First-principles data

r²SCAN+rVV10 gives MnSe2 (No. 164) (spins up-up-down) a total magnetic moment per atom of 0.35 μ_B/atom. Measurements on MnSe2 (P-3m1) find a saturation moment per atom of 1.3 μB (monolayer, film, approximate, MBE-grown on GaSe-seeded GaAs).
EAM (force field) gives Al12WTa3 (No. 71) a volume of 16.8 Å³/atom.
revTPSS gives Zn3Pb3S2Se4 (No. 164) a theoretical energy band gap of 0.00 eV.
HSE06 hybrid DFT predicts that YGe3 (No. 139) has a bulk modulus of 70 GPa.
HSE06 hybrid DFT predicts that CuCa3N2O (No. 123) (+2% uniaxial strain along [001]) has a volume of 15.1 Å³/atom.
DFT-LDA predicts that FeNi (Pmma) (on the lattice of FePd) has a theoretical energy band gap of 0.00 eV.
MVS gives Ni7Co (No. 225) (-0.5% biaxial strain in the (001) plane) a total magnetic moment per atom of 0.91 μ_B/atom.
DFT (PBEsol) predicts that CaCuFeGe2 (I-4m2) (+2.4% biaxial strain in the (001) plane, other dimensions held) (remark: not the ground state) has a theoretical energy band gap of 0.00 eV.
PBEsol0 predicts that Ag3PSe4 (Pmn21) has a theoretical energy band gap of 2.02 eV.
TM predicts that VSe (No. 194) (+0.8% uniaxial strain along [1-100]) (remark: not the ground state) has a D(E) averaged from about 0.2 eV below to about 0.2 eV above EF of 0.463 states/eV per atom, a mean carrier speed at the Fermi energy of 2.955 10⁵ m/s, a spin polarization P close to the Fermi level of 17.90 % and a largest atomic spin magnetic moment of 2.426 μB.
r2SCAN meta-GGA gives ordered Ba0.5Sr0.5S0.5Te0.5 (No. 160) a volume of 35.2 Å³/atom.
revTPSS gives GaFe2 (No. 164) a total magnetic moment per atom of 1.55 μ_B/atom.
GW (G0W0 from PBE) gives ordered KPbAs0.5P0.5 (No. 160) a theoretical Eg^dir of 0.648 eV.
DFT (PBEsol) predicts that Co2RhIrMo4 (No. 123) has a D(E) averaged from about 0.2 eV below to about 0.2 eV above EF of 0.582 states/eV per atom, a G_VRH of 149.2 GPa, a Young's modulus (Voigt–Reuss–Hill average) of 383.7 GPa, a second-order elastic constant C11 of 406.0 GPa, a second-order elastic constant C12 of 270.8 GPa and a second-order elastic constant C13 of 211.1 GPa.
DFT (PBEsol) gives SiC2N4 (No. 224) (+3.6% biaxial strain in the (111) plane) a strong-absorption onset (α = 10 μm⁻¹) of 4.278 eV, a R(589 nm) of 8.270 %, a refractive index at 589 nm of 1.807, an optical constant k at λ = 589 nm of 0.000, a refractive index at 193 nm of 1.225 and an optical constant k at λ = 193 nm of 1.155.
HSE06 hybrid DFT gives MoTiTa2Si4 (No. 25) (-1% uniaxial strain along [010]) a theoretical energy band gap of 0.00 eV.
DFT-LDA gives sphalerite-type CdSe a volume of 27.5 Å³/atom. In the lab, CdSe (P63mc) shows a volume of 28.05 Å³/atom (diffraction).
HSE06 hybrid DFT gives Rb3AsS4 (I-43m) a lattice constant a of 8.053 Å, a mass density of 2.923 g/cm³ and an average nearest-neighbour interatomic distance of 2.598 Å.
WC gives AgCuBa2Sb2 (No. 187) (+1% uniaxial strain along [11-20]) a theoretical energy band gap of 0.00 eV.
DFT (PBEsol) predicts that ThRhAs (F-43m) has a volume of 22.3 Å³/atom.
PET-OMAD-S (machine-learned potential) gives Pb2Sn2MgS5 (R3m) (at 2 GPa) a volume of 22.5 Å³/atom.
HSE06 hybrid DFT gives CrAuPd6 (P4/mmm) (remark: not the ground state) a ΔHf of -0.16 eV atom⁻¹.
MACE-MPA-0 (machine-learned potential) predicts that NiFeZr6 (No. 139) has a ΔHf of -0.13 eV atom⁻¹.
TASK predicts that MgAuBi (P63/mmc) has a D(E) averaged from about 0.2 eV below to about 0.2 eV above EF of 0.375 states/eV per atom.